First-principles data

formula, symmetry, system, experiment, method, remark, result
Au2ZnSiO4, P-3m1, "S substituting for O (3-fold site), 1 in 16", -, PBE, -, lattice parameter a 2.881 Å; unit cell dimension c 15.63 Å; average bond length at the dopant site (3 nearest neighbors) 2.277 Å; per-atom volume change ΔV/V0 -2.817 %
PbFCl-type CaHBr, -, "2D sheet, 1 monolayer", -, HSE06@PBE, -, calculated bandgap 5.56 eV
Ge3Si6C, Cm, -, -, PBEsol, -, ΔEf 0.20 eV per atom
Al5InP6, Cm, "(010) surface, film thickness 11.7 Å", -, PBEsol, -, surface energy per unit area 0.99 J m-2
ScInN2, I4_1/amd, "(001) surface, film thickness 9.1 Å", -, PET-MAD-S 1.6 (machine-learned potential), -, surface energy per unit area 1.15 J m-2
Hf3Ti2N5, R-3m, -, -, PBE, -, lattice parameter a 3.150 Å; unit cell dimension c 38.23 Å
CaF2-type CoSi2, -, "(110) surface, film thickness 11.4 Å", -, PBEsol, doubtful: it includes the strain energy of another functional's geometry, surface energy per unit area 1.97 J m-2
wurtzite CdTe, P6_3mc, "(10-10) surface, film thickness 12.1 Å", "CdTe (P63mc): band gap = 1.47 eV (film, UV-Vis absorption)", HSE06@PBE, -, calculated Eg (direct) 1.824 eV
half-Heusler ScNiSb, F-43m, "(110) surface, 10.7 Å film", -, PBEsol, -, E_vac − EF 3.93 eV
SnPtS4, P2/m, -, -, PBE+D3(BJ), -, lattice parameter a 5.300 Å; lattice parameter b 3.628 Å; unit cell dimension c 6.251 Å; density 6.107 g/cm^3; average nearest-neighbor distance 2.428 Å; conventional-cell β 90.78 °
Au2Ag3Cu3, P4mm, "platinum substituting for gold (PtAu) (next to 4 Ag and 8 Cu), sublattice concentration 1/8", -, PBEsol, -, density of states N(E) averaged over approximately EF ± 0.4 eV 0.263 states/eV per atom
orthorhombic PtSi, Pnma, -, -, LDA, -, density of states N(E) averaged over approximately EF ± 0.4 eV 0.248 states/eV per atom